At the PET-OMat-S (machine-learned potential) level, FeIr3 (space group P4/mmm) (+0.75% biaxial strain in the (001) plane) shows an average volume per atom of 14.0 Å^3/atom. At the GGA-PBEsol level, trigonal B3PAsSb (space group P3m1) shows an average volume per atom of 14.3 Å^3/atom. At the MACE-MPA-0 (machine-learned potential) level, orthorhombic LaInS2 (space group Pmma) shows an average volume per atom of 26.2 Å^3/atom. According to PET-OMAD-S (machine-learned potential), tetragonal CdVPd2 (space group P4/mmm) has an average volume per atom of 15.1 Å^3/atom. According to PET-OMat-S (machine-learned potential), monoclinic Cs2HgPbS4 (space group C2) has an average volume per atom of 35.1 Å^3/atom. At the AM05 level, Sr4SbAs (space group P4/mmm) shows an average volume per atom of 35.0 Å^3/atom. At the LDA level, rhombohedral Sc2SnSb (space group R-3m) shows an average volume per atom of 23.6 Å^3/atom. According to BEEF-vdW, WTa2VC3 (space group R3m) has an average volume per atom of 11.5 Å^3/atom. According to LDA, ZrIrSb (space group F-43m) has an average volume per atom of 20.2 Å^3/atom. When HgMoO4 (C2/c) is measured, the volume is 13.58 Å³/atom (diffraction). According to r2SCAN+D3(BJ)-ATM, monoclinic mercuric molybdate (space group C2/c) has an average volume per atom of 13.6 Å^3/atom. According to r2SCAN+rVV10, tetragonal ordered Zr2Ge0.5Si0.5 (space group I422) (-4.5% biaxial strain in the (100) plane) has an average volume per atom of 18.4 Å^3/atom. At the LAK level, rhombohedral CsInBr2 (space group R-3m) shows an average volume per atom of 43.7 Å^3/atom. At the r2SCAN+rVV10 level, CdZn4S4Te (space group R3m) shows an average volume per atom of 22.1 Å^3/atom. At the r²SCAN level, rhombohedral MgLa2SnO6 (space group R-3) shows an average volume per atom of 12.9 Å^3/atom. At the PET-MAD-S 1.6+D3(BJ) (machine-learned potential) level, trigonal beryllium selenide (space group P-3m1) shows an average volume per atom of 18.1 Å^3/atom. According to MS-B86bl, Ti2NiAl3 (space group R-3m) has an average volume per atom of 14.9 Å^3/atom.